Calculated properties

- ZrSiC2 (space group P3m1): PET-OMat-S (machine-learned potential) (remark: without LO-TO splitting) top zone-centre optical mode 845 cm-1
- PbSiGe2 (space group P3m1), +1.6% (0001) biaxial strain, out-of-plane dimension fixed: DFT-PBEsol theoretical energy band gap 0.0 eV
- LiInOTe (space group Pmm2), -0.8% (001) biaxial strain: DFT (LDA) maximum first-shell bond length around oxygen 2.111 Å
- B3AlP3Sb (space group Amm2): PET-MAD-S 1.6 (machine-learned potential) arithmetic mean of the Voigt and Reuss shear moduli 77.57 GPa, E_Hill 191.0 GPa, Poisson's ratio (Hill) 0.231, empirical Vickers hardness estimate 11.71 GPa, isotropic aggregate VP 7.690 km s⁻¹, polycrystalline shear wave velocity 4.547 km s⁻¹
- ordered Cd0.875Hg0.125S (space group Cm), -2% (010) biaxial strain: DFT (LDA) theoretical energy band gap 0.9 eV
- PtIn2 (space group I4/mcm): PET-OMat-S (machine-learned potential) compression modulus 90 GPa
- SnPtS4 (space group P3m1): PBE+D3(BJ) mh* (harmonic average over directions) 0.950 m_0
- ZrTa2 (space group I4/mmm): EAM (force field) lowest optical phonon frequency at Γ (imaginary shown as negative) 124.4 cm-1
- CuAsTe2 (space group P-4m2): DFT-PBEsol volumetric mass density 5.873 g/cm^3, ⟨dNN⟩ 2.619 Å, a 4.645 Å, mean distance d_avg of the 4 nearest atoms from the Te site 2.661 Å
- PbSi3C2Ge2 (space group Pmm2): DFT-r2SCAN theoretical energy band gap 0.0 eV
- Sb2Te3 (space group Pnma), +3% biaxial strain in the (100) plane: PBE+D3(BJ) average volume per atom 33 Å3/atom [measured: unstrained Sb2Te3 (R-3m): volume = 31.97 Å³/atom (302 K, diffraction)]
- Lu4IrCuZn2 (space group R-3m): optB88-vdW (remark: doubtful: it includes the strain energy of another functional's geometry) ΔHf -0.6 eV per atom